| crystal | symmetry | system | expt. | theory | remark | result |
|---|---|---|---|---|---|---|
| Mn2PAs | Pmn21 | - | - | MACE-MPA-0 (machine-learned potential) | - | shear modulus (Hill average) 97.83 GPa; Young's modulus (Hill average) 228.5 GPa |
| TaNb2P3 | C2 | - | - | DFT-PBEsol | - | energy relative to the Cc order -0.311 meV/atom |
| LaNbO4 | P-4m2, no. 115 | at 4 GPa | LaNbO4 (C2/c) at ambient pressure: volume = 13.95 Å³/atom (diffraction) | MACE-MPA-0 (machine-learned potential) | - | volume 12.4 Å³/atom |
| Ru2Rh3CoAl6 | Pmmm, no. 47 | - | - | DFT-PBE | without LO-TO splitting | top optical phonon 381 cm-1 |